Simulation summary

| formula | symmetry | case | method | remark | result | experiment |
|---|---|---|---|---|---|---|
| CuAl₂ intermetallic | I4/mmm | - | PW91 | - | near-Fermi-level density of states (DOS, window half-width ≈ 0.2 eV) 0.348 states/eV per atom; mean Fermi velocity ⟨v_F⟩ 11.47 10⁵ m/s | - |
| scandium gallium nitride (Sc₆GaN₇) | Immm | - | SevenNet-0+D3(BJ) (machine-learned potential) | - | bulk elastic modulus 214 GPa | - |
| VWSe₂Te₂ | P3m1 | - | DFT-r2SCAN | doubtful: it includes the strain energy of another functional's geometry | heat of formation -0.5 eV/atom | - |
| scandium aluminum oxide (ScAlO₃) | R3c | at 7.5 GPa | DFT-PBE | - | calculated band gap 4.7 eV | - |
| SnSi5C6 | P3m1 | -3% biaxial strain in the (0001) plane | DFT-PBE | - | cell volume per atom 11 Å^3/atom | - |
| NaFeO2 | R-3m | spins alternating (11-20) planes | DFT (LDA) | doubtful | near-Fermi-level density of states (DOS, window half-width ≈ 0.4 eV) 0.713 states/eV per atom | - |
| Ir₂Ni₂SiGe₃ | Pm | - | DFT-PBEsol | - | cell volume per atom 14 Å^3/atom | - |
| indium gallium aluminum oxide (In₂GaAlO₆) | P6̄m2 | - | PBE+D4 | - | calculated band gap 1.7 eV | - |
| lead germanide (PbGe₃) | P6₃mc | on the lattice of SnGe3 | DFT-PBEsol | - | near-Fermi-level density of states (DOS, window half-width ≈ 0.2 eV) 0.153 states/eV per atom | - |
| Mg₂Cd intermetallic | Cmcm | - | DFT-PBE | - | unit-cell parameter a 3.256 Å; length of lattice vector b 15.98 Å; lattice parameter c 5.036 Å; ρ 4.082 g cm⁻³; average distance from each atom to its closest neighbor 3.083 Å; shortest Mg nearest-neighbour distance 3.068 Å | - |
| Ba2FeTeO6 | Fm-3m | - | PET-OMat-S (machine-learned potential) | - | cell volume per atom 14 Å^3/atom | - |
| LaY intermetallic | P6̄m2 | - | DFT (LDA) | - | cell volume per atom 31 Å^3/atom | - |
| potassium mercury chloride (KHgCl₃) | Pm3̄m | at 0.5 GPa | RPBE | - | near-Fermi-level density of states (DOS, window half-width ≈ 0.2 eV) 0.025 states/eV per atom | - |
| Cr2MoN3 | P-62m | P-62m order with 42% unlike pairs | DFT-r2SCAN | doubtful | total magnetic moment per atom 0.4 μ_B/atom | - |
| La2RuAlO6 | I4/m | - | MACE-MPA-0 (machine-learned potential) | - | softest optical mode frequency at q = 0 (negative if unstable) -96.28 cm^-1 | - |
| Pb₃S₂Se | Immm | +1.5% uniaxial strain along [100], other dimensions held | DFT-PBEsol | - | softest optical mode frequency at q = 0 (negative if unstable) 27.16 cm^-1 | - |
| CsMn2Ta3O10 | P4/mmm | - | PBE+U | - | total magnetic moment per atom 0.6 μ_B/atom | - |
| barium hafnium lead oxide (Ba₂HfPbO₆) | P4/mmm | -2.4% uniaxial strain along [001] | r2SCAN+SOC | - | calculated smallest direct gap 1.511 eV | - |
| potassium lanthanum titanium selenide (KLaTi₂Se₆) | P4/mmm | - | DFT-PBE | doubtful: it includes the strain energy of another functional's geometry | heat of formation -1.2 eV/atom | - |
| calcium vanadium selenide (Ca₃VSe₄) | Pm3̄m | - | RPBE+U | - | orientationally averaged effective hole mass (harmonic average) 0.412 m_0; largest atomic spin magnetic moment 2.766 Bohr magnetons | - |
| lanthanum iridium gallium antimonide (La₂Ir₂Ga₃Sb₃) | Cm | - | rSCAN | - | near-Fermi-level density of states (DOS, window half-width ≈ 0.2 eV) 0.321 states/eV per atom | - |
| AlWMo intermetallic | Imm2 | - | WC | - | calculated band gap 0.0 eV | - |
| hexagonal close-packed Os | - | at 6 GPa | DFT-r2SCAN | - | cell volume per atom 14 Å^3/atom | Os (P63/mmc) at ambient pressure: volume = 13.99 Å³/atom (diffraction) |
| cadmium zinc sulfide (CdZnS₂) | P4̄m2 | - | Stillinger-Weber (force field) | - | cell volume per atom 22 Å^3/atom | - |
| magnesium cadmium telluride (MgCdTe₂) | P3m1 | - | DFT (LDA) | - | orientationally averaged effective hole mass (harmonic average) 0.274 m_0 | - |
| gallium aluminum nitride (Ga₃AlN₄) | R3̄m | - | DFT-PBE | - | cell volume per atom 9 Å^3/atom | - |
| barium lanthanum vanadium oxide (BaLaV₂O₆) | P4/mmm | - | PBE+U | - | unit-cell parameter a 4.030 Å; lattice parameter c 7.745 Å | - |
| Ba2LaNbO6 | C2/m | -3.6% biaxial strain in the (001) plane | PET-OMAD-S (machine-learned potential) | - | cell volume per atom 16 Å^3/atom | unstrained Ba2LaNbO6 (C2/m): volume = 15.61 Å³/atom (300 K, diffraction) |
| Co4N | Pm-3m | on the lattice of Mn4N | PET-OMat-S (machine-learned potential) | - | bulk elastic modulus 194 GPa | - |
| thallium copper oxide (TlCuO) | Cmme | - | DFT-PBE | doubtful | average distance from the Tl site to its 2 nearest neighbors 2.596 Å | - |
| SiC | R3̄m | -1.6% uniaxial strain along [11-20] | AM05 | - | cell volume per atom 11 Å^3/atom | unstrained SiC (R3m): volume = 10.36 Å³/atom (diffraction) |
| Ga₅PAs₄ | R3m | +1.5% biaxial strain in the (0001) plane | HSE03 | - | calculated smallest direct gap 1.134 eV | GaP0.2As0.8 (alloy, F-43m): band gap = 1.67 eV (polycrystal, 1e+17 carriers per cm³, 300 K, direct, electroreflectance) |